{"compound": "LiAg2Ge", "space_group": "Fm-3m", "method": "PBEsol", "cell volume per atom [Å³/atom]": 15.6, "observed": "volume 15.82 Å³/atom (diffraction)"}
{"compound": "Ga2AlB3P6", "space_group": "Amm2", "method": "PBE+D3(BJ)", "remark": "doubtful", "harmonic average of the effective mass of holes over crystal directions [m₀]": 0.792}
{"compound": "InAl2As2Sb", "space_group": "Imm2", "system": "uniaxial strain ε = +0.8% along [010]", "method": "PBEsol", "longest As bond length in the first coordination shell [Å]": 2.646, "average transverse strain [%]": -0.227}
{"compound": "Ga3NSb2", "space_group": "P3m1", "method": "PET-MAD-S 1.6 (machine-learned potential)", "formation energy from the elements [eV per atom]": 0.11}
{"compound": "bcc elemental gallium", "space_group": "Im-3m", "method": "r2SCAN", "DOS near E_F (about ±0.2 eV) [states/eV per atom]": 0.383, "avg. Fermi velocity v_F [10⁵ m/s]": 17.48, "structural energy difference relative to the Cmce form [meV/atom]": 174.3}
{"compound": "delta-AuSn", "method": "rSCAN", "calculated VBM–CBM gap [eV]": 0.00, "observed": "band gap 0 eV (B8_1, a metal, no gap)"}
{"compound": "rubidium tantalate", "space_group": "Amm2", "method": "PBE", "cell volume per atom [Å³/atom]": 13.7, "observed": "RbTaO3 (C2/m): volume 16.53 Å³/atom (diffraction)"}
{"compound": "In5P3As2", "space_group": "R3m", "system": "+1.5% uniaxial strain along [0001], other dimensions held", "method": "GFN1-xTB (tight binding)", "E(ε) − E(0) [meV/atom]": 1.872, "σ (uniaxial, tension positive) [GPa]": 1.472}
{"compound": "ordered MnS0.5Se0.5", "space_group": "R-3m", "method": "SevenNet-0 (machine-learned potential)", "cell volume per atom [Å³/atom]": 18.6}
{"compound": "Pt4Ni4Ge3V5", "space_group": "Pm", "method": "PBEsol", "DOS near E_F (about ±0.4 eV) [states/eV per atom]": 0.941, "spin polarization ratio near the Fermi energy [%]": 2.84, "largest single-site spin moment (m_max) [μ_B]": 0.337}
{"compound": "GeSi2O6", "space_group": "C2", "system": "+1% biaxial strain parallel to (001)", "method": "rigid-ion Morse (force field)", "cell volume per atom [Å³/atom]": 14.0}
{"compound": "HfCo6Si2Ge4", "space_group": "P-6m2", "method": "MACE-MPA-0 (machine-learned potential)", "cell volume per atom [Å³/atom]": 12.9}
{"compound": "GeHf2N4", "space_group": "P21/m", "method": "PBEsol", "formation energy from the elements [eV per atom]": -1.20}
{"compound": "BaTaS3", "space_group": "P63/mmc", "method": "PBEsol", "DOS near E_F (about ±0.2 eV) [states/eV per atom]": 0.322}
{"compound": "hcp elemental silver", "system": "(10-10)-plane biaxial strain: +2.4%, cell clamped out of plane", "method": "PET-OMat-S (machine-learned potential)", "E(ε) − E(0) [meV/atom]": 11.31, "direction-averaged in-plane stress σ_ip (positive for tension) [GPa]": 3.903}
{"compound": "ordered In0.5Ga0.25Al0.25P", "space_group": "R3m", "system": "pressurized to 3 GPa", "method": "CHGNet 0.3.0 (machine-learned potential)", "cell volume per atom [Å³/atom]": 22.2}